| Crystal | Space group | System | Functional | Remark | Result | observed |
|---|---|---|---|---|---|---|
| TiWO5 | I4mm | - | B3LYP | - | calculated minimum direct band gap 2.219 eV | - |
| tetragonal HfO$_{2}$ | P4$_{2}$/nmc | (001) in-plane biaxial strain of +1% | DFT-PBEsol | - | calculated minimum direct band gap 4.637 eV | unstrained HfO2 (phase not stated): smallest direct gap = 5.9 eV |
| TaMo5 | P2/m | - | PET-OMAD-S (machine-learned potential) | - | average volume per atom 15.7 A^3/atom | - |
| monoclinic ordered Ge$_{1.5}$Si$_{1.5}$N$_{4}$ | Pm | - | HSE06@PBE | - | calculated E$_{gap}$ 4.82 eV | - |
| wurtzite InP | P63mc | - | DFT-PBEsol | - | average volume per atom 25.4 A^3/atom | InP (F-43m): volume = 25.03 Å³/atom (diffraction) |
| cubic BaZrO3 | Pm-3m | - | DFT-r2SCAN | - | average volume per atom 14.9 A^3/atom | volume = 14.73 Å³/atom (diffraction) |
| tetragonal SiZr$_{2}$TiO$_{8}$ | P-4m2 | - | MACE-MPA-0 (machine-learned potential) | - | average volume per atom 10.9 A^3/atom | - |
| rhombohedral Sn$_{3}$Si$_{4}$Ge$_{7}$ | R3m | (0001) in-plane biaxial strain of +1.5% | CHGNet 0.3.0 (machine-learned potential) | doubtful: it relaxed to a cell whose proportions differ from the given one's by over 8% | average volume per atom 25.3 A^3/atom | - |
| Ga6PN5 | P31m | - | DFT-PBEsol | - | crystallographic density D$_{x}$ 5.711 g cm⁻³; mean NN distance 1.982 Å; cell parameter a 5.701 Å; lattice parameter c 5.365 Å; mean distance between the Ga site and its first-shell neighbors 1.987 Å | - |
| tetragonal Cd$_{2}$SnCuO$_{4}$ | P4mm | - | PBE+D3 | - | electronic density of states near the Fermi level (within about 0.2 eV) 0.148 states/eV per atom | - |
| rhombohedral ordered KCl$_{0.75}$Br$_{0.25}$ | R-3m | - | PET-MAD-S 1.6 (machine-learned potential) | without LO-TO splitting | highest optical phonon frequency at Γ 195 1/cm | - |
| tetragonal Ag$_{2}$PdPbO$_{4}$ | I-4m2 | - | DFT-r2SCAN | - | electronic density of states near the Fermi level (within about 0.2 eV) 0.401 states/eV per atom | - |
| HfZrSe10 | - | sheet, -0.5% biaxial strain in its plane | DFT (LDA) | - | energy difference ΔE with respect to the unstrained lattice 0.607 meV per atom; mean in-plane 2D stress (positive = tensile) -0.471 N/m | - |
| tetragonal Sr$_{2}$TiSnO$_{6}$ | P4/mmm | - | DFT-r2SCAN | - | crystallographic density D$_{x}$ 5.708 g cm⁻³; mean NN distance 2.131 Å; cell parameter a 3.999 Å; lattice parameter c 7.965 Å; average distance from the Sr site to its 12 nearest neighbors 2.824 Å | - |
| orthorhombic TiGeSi | Fdd2 | (001) in-plane biaxial strain of +1.6% | PET-OMat-S (machine-learned potential) | - | average volume per atom 15.6 A^3/atom | - |
| monoclinic Hf$_{2}$VC$_{3}$ | C2/m | uniaxial [010] strain of +1% | DFT-PBE | - | average volume per atom 11.4 A^3/atom | - |